DFT-PBEsol gives the (100) face of Ti₃Co (Imm2, #44) (4.3 Å film) a work function of 3.7 eV. DFT-HSE06 predicts that a neutral Ni vacancy (next to 11 Al and 1 Ni) in Ni3Al8 (C2/m) (33-atom cell, Al-rich) (remark: doubtful: it includes the strain energy of another functional's geometry) has a defect formation energy of 0.7 eV. DFT-r2SCAN predicts that the (010) face of Cd₄HgS₄Se (Imm2, #44) (6.3 Å film) has a surface energy of 0.4 J/m2. DFT-PBEsol predicts that antimony incorporated on the bismuth sublattice (next to 4 Bi and 4 La) in LaGaBi₂ (P6/mmm, #191) (1 in 24) has a density of states within about 0.4 eV of the Fermi level of 0.328 states/eV per atom. DFT-HSE06 gives the (10-10) face of Au₂Cu (P-62m, #189) (19.5 Å film) a work function of 4.8 eV. HSEsol gives the (110) surface of ZrTiO4 (I41md) (4.7 Å film) a theoretical smallest direct gap of 5.448 eV. As measured, bulk ZrTiO4 (alloy, Pbcn) has a band gap of 3.65 eV (diffuse reflectance at room temperature). DD-r²SCANH gives Bi₂OS₂ (Cmme, #67) a theoretical widest gap near the Fermi level of 1.462 eV and a theoretical gap between filled and empty levels of 1.462 eV. Experimentally, Bi2OS2 (tetragonal layered, CeOBiS2 type, P4/nmm) has a band gap of 0.99 eV (powder, diffuse reflectance). DFT-PBEsol gives tin incorporated on the phosphorus sublattice (site 2 of 2) in Ga₆P₅As (P31m, #157) (1 in 15) a substitution energy of 2.0 eV. LDA (VWN) predicts that Pt2Si3 (P63/mmc) has a density of states within about 0.4 eV of the Fermi level of 0.292 states/eV per atom. EAM (force field) predicts that the (100) face of Ag₂Al (P4/nmm, #129) (10.0 Å film) has a surface energy of 1.1 J/m2. DFT-HSE06 predicts that the (100) surface of NaO2Cl (C2/c) (5.8 Å film) has a mean distance to the nearest neighbour of 1.745 Å, a distance between the film's outermost nuclei of 4.268 Å and a shortest distance between two atoms of 1.547 Å. DFT-r2SCAN predicts that gallium incorporated on the zinc sublattice in chalcopyrite zinc silicon diarsenide (1 in 8) has a substitution energy of 1.1 eV. DFT-r2SCAN gives niobium incorporated on the tantalum sublattice in TaSn₃S₇Se (P3m1, #156) (1 in 4) (remark: doubtful: it includes the strain energy of another functional's geometry) a substitution energy of -0.1 eV. DFT-HSE06 predicts that the (101) face of Zr₃Fe₂Cu (P4/mmm, #123) (8.9 Å film) has a density of states within about 0.2 eV of the Fermi level of 0.488 states/eV per atom. DFT-r2SCAN predicts that the (100) surface of Mg5Sb (Cmmm) (6.6 Å film) has a work function of 3.8 eV. PBEsol+SOC predicts that LaAl₂C₂ (P-3m1, #164) has a density of states within about 0.2 eV of the Fermi level of 0.256 states/eV per atom. DFT-HSE06 predicts that the (110) face of B2 LaTl (5.5 Å film) has a work function of 3.0 eV. rev-vdW-DF2 predicts that titanium(II) chloride (C2/m, #12) has a volume of 20 Å³/atom. PBEsol+D3(BJ) gives the (100) face of NpAsS (P4/nmm, #129) (5.7 Å film) (remark: doubtful: it includes the strain energy of another functional's geometry) a surface energy of 2.0 J/m2. DFT-r2SCAN gives the (101) face of TiNb₄Ge₃ (I4/mcm, #140) (6.7 Å film) a density of states within about 0.2 eV of the Fermi level of 0.698 states/eV per atom. DFT (LDA) predicts that the (100) face of KNa₂P (Pmmn, #59) (9.8 Å film) has a theoretical band gap of 0.2 eV. DFT-PBEsol gives titanium incorporated on the vanadium sublattice in Rb₂LiVS₄ (Fddd, #70) (1 in 4) a lattice constant a of 5.774 Å, a lattice constant b of 12.95 Å, a lattice constant c of 23.29 Å, a mean distance from the doped site to its 4 nearest neighbours of 2.246 Å and a change in volume per atom of 0.625 %. r²SCAN+D3(BJ) gives a two-dimensional crystal of CuNb₂Se₆ (C2/m, #12) (2 layers) a density of states within about 0.2 eV of the Fermi level of 0.382 states/eV per atom. PET-MAD-S 1.6 (machine-learned potential) predicts that Y₄AuAl₃ (P4/mmm, #123) (remark: without LO-TO splitting) has a top optical phonon of 241 cm-1. rVV10 predicts that Si substituting for As in In4AlP3As2 (Cm) (1 in 6) (remark: doubtful: it includes the strain energy of another functional's geometry) has a substitution energy of 1.5 eV. DFT-HSE06 predicts that Ag2CdSiSe2Te2 (C2) has a theoretical widest gap near the Fermi level of 1.303 eV and a theoretical gap between filled and empty levels of 1.303 eV. DFT-HSE06 predicts that nitrogen incorporated on the boron sublattice in Sc₂Rh₅ZnB₂ (P4/mbm, #127) (1 in 8) has a density of states within about 0.4 eV of the Fermi level of 0.268 states/eV per atom. PET-OMAD-S (machine-learned potential) gives neutral hydrogen at an interstitial site in Zr₆RuSn₂ (P-62m, #189) (27-atom cell, from the pure elements) a defect formation energy of -0.8 eV. DFT-HSE06 predicts that BaSr₂MgSi₂O₈ (P-3m1, #164) has a theoretical widest gap near the Fermi level of 6.663 eV and a theoretical gap between filled and empty levels of 6.663 eV. DFT-r2SCAN gives the (10-11) face of CaSn₂Bi₂ (R-3m, #166) (11.6 Å film) a mean distance to the nearest neighbour of 2.985 Å, a distance between the film's outermost nuclei of 11.76 Å and a shortest distance between two atoms of 2.817 Å. DFT-r2SCAN predicts that Al₂MoO₆ (P4₂/mnm, #136) has a mean electron mass of 1.04 m_e. DFT-HSE06 predicts that the (11-20) surface of HfPd2P2 (P-3m1) (5.8 Å film) (remark: doubtful: it includes the strain energy of another functional's geometry) has a surface energy of 1.1 J/m2.